With HSE06, we obtain for Sr2SF2 (space group P-3m1, no. 164) (temperature: 300) a lattice thermal conductivity along the c axis at 300 K (BTE, HSE06) of 4.92 W/(m K). With HSE06, we obtain for BeZn4S5 (space group I-4, no. 82) (temperature: 300) a lattice thermal conductivity along the c axis at 300 K (BTE, HSE06) of 17.38 W/(m K). With HSE06, we obtain for Zn2MgTe3 (space group Cc, no. 9) (temperature: 300) a lattice thermal conductivity along the c axis at 300 K (BTE, HSE06) of 12.46 W/(m K). Calculations on YSbO4 (space group P21/c, no. 14) (temperature: 300) with HSE06 yield a lattice thermal conductivity along the c axis at 300 K (BTE, HSE06) of 7.29 W/(m K). Calculations on Zn3BeS4 (space group R3m) (temperature: 300) with HSE06 yield a lattice thermal conductivity along the c axis at 300 K (BTE, HSE06) of 15.87 W/(m K). With HSE06, we obtain for Li2GeO3 (space group Cmc21) (temperature: 300) a lattice thermal conductivity along the c axis at 300 K (BTE, HSE06) of 14.32 W/(m K). Calculations on Al6C3N2 (space group R-3m, no. 166) (temperature: 300) with HSE06 yield a lattice thermal conductivity along the c axis at 300 K (BTE, HSE06) of 23.02 W/(m K). Calculations on Cu2BaO2 (space group I41/amd, no. 141) (temperature: 300) with HSE06 yield a lattice thermal conductivity along the c axis at 300 K (BTE, HSE06) of 1.84 W/(m K). With HSE06, we obtain for aluminum orthovanadate (AlVO4) (space group P-1, no. 2) (temperature: 300) a lattice thermal conductivity along the c axis at 300 K (BTE, HSE06) of 7.44 W/(m K). With HSE06, we obtain for InAsO3 (space group R3m, no. 160) (temperature: 300) a lattice thermal conductivity along the c axis at 300 K (BTE, HSE06) of 5.85 W/(m K). Calculations on CdMg3Te4 (space group P-43m, no. 215) (temperature: 300) with HSE06 yield a lattice thermal conductivity along the c axis at 300 K (BTE, HSE06) of 7.74 W/(m K). Calculations on ZrCuTlSe3 (space group Cmcm, no. 63) (temperature: 300) with HSE06 yield a lattice thermal conductivity along the c axis at 300 K (BTE, HSE06) of 1.12 W/(m K). As measured, it has a thermal conductivity of 0.88 W/(m K) (295 K). With HSE06, we obtain for calcium ferrite-type strontium indium oxide (temperature: 300) a lattice thermal conductivity along the c axis at 300 K (BTE, HSE06) of 4.58 W/(m K). Calculations on Be3ZnTe4 (space group I-42m, no. 121) (temperature: 300) with HSE06 yield a lattice thermal conductivity along the c axis at 300 K (BTE, HSE06) of 21.43 W/(m K). With HSE06, we obtain for β-boric oxide (temperature: 300) a lattice thermal conductivity along the c axis at 300 K (BTE, HSE06) of 125.67 W/(m K). When B2O3 (amorphous) is measured, the thermal conductivity is 0.52 W/(m K) (298 K, hot-wire). Calculations on AlGaAsP (space group R3m, no. 160) (temperature: 300) with HSE06 yield a lattice thermal conductivity along the c axis at 300 K (BTE, HSE06) of 39.99 W/(m K).